1. Pb3Zr2TiO9 [Pm], +0.8% biaxial strain in the (010) plane: PBEsol cell volume per atom 14.0 Å³ per atom
2. corundum-type In2O3 [R-3c]: PET-OMat-S+D3(BJ) (machine-learned potential) cell volume per atom 13.0 Å³ per atom [experimental value: volume = 12.61 Å³/atom (diffraction)]
3. Pb2ZnSeTe2 [P3m1]: LDA cell volume per atom 27.5 Å³ per atom
4. ordered SnS1.5Se0.5 [P3m1], P = 1 GPa: r2SCAN+D3(BJ) cell volume per atom 22.9 Å³ per atom
5. fcc Ir, P = 10 GPa: MS2 cell volume per atom 13.6 Å³ per atom [experimental value: Ir (Fm-3m) at ambient pressure: volume = 14.15 Å³/atom (diffraction)]
6. NbMo3C2N2 [Pm]: PET-MAD-S 1.6 (machine-learned potential) cell volume per atom 10.6 Å³ per atom
7. Cd2SnZnO4 [Pmm2], -1.5% uniaxial strain along [001]: PBE+D3(BJ) cell volume per atom 15.5 Å³ per atom
8. calcite-type GaBO3 [R-3c]: WC cell volume per atom 8.7 Å³ per atom [experimental value: volume = 8.53 Å³/atom (100 K, diffraction)]
9. 1T-PtSe2 [P-3m1]: LDA cell volume per atom 19.2 Å³ per atom [experimental value: volume = 20.18 Å³/atom (diffraction)]
10. PbTiS3 [Pm-3m], P = 1.5 GPa: revPBE cell volume per atom 21.9 Å³ per atom
11. KNbH3 [Pm-3m], -1% equibiaxial strain in (111): PET-OMAD-S (machine-learned potential) cell volume per atom 12.1 Å³ per atom
12. Ba2HfO4 [I4/mmm], P = 4 GPa: PBE cell volume per atom 16.5 Å³ per atom